Simulation summary

Q: What does DFT (r2SCAN) give for rhombohedral InCdAlO<sub>4</sub> [R3m, No. 160]?
A: The mean atomic volume is 12.3 Å³ per atom.

Q: What does DFT (r2SCAN) give for monoclinic SnCuYSeS<sub>2</sub> [Cc, No. 9]?
A: The mean atomic volume is 22.7 Å³ per atom.

Task: estimate the DFT (r2SCAN) result for orthorhombic PtPdRuTi [Pmmm, No. 47].
Answer: mean atomic volume 14.5 Å³ per atom

Q: What does DFT (r2SCAN) give for Au5Sn2 [P4/mmm]?
A: The mean atomic volume is 20.4 Å³ per atom.

Q: What does DFT (r2SCAN) give for rhombohedral AlInPSb [R3m, No. 160] (-1.2% uniaxial strain along [1-100])?
A: The mean atomic volume is 27.3 Å³ per atom.

Q: What does OFR2 give for tetragonal AlRh<sub>2</sub>Mo [P4/mmm, No. 123]?
A: The mean atomic volume is 13.7 Å³ per atom.

Q: What does HISS give for tetragonal NiCoZrSi<sub>2</sub> [I-4m2, No. 119] (+2% uniaxial strain along [001])?
A: The mean atomic volume is 13.7 Å³ per atom.

Task: estimate the PBEsol+D3(BJ) result for BeO [P42/mnm] (-1.2% biaxial strain in the (100) plane).
Answer: mean atomic volume 6.9 Å³ per atom
Experimentally, unstrained BeO (P42/mnm) has a volume of 6.97 Å³/atom (diffraction).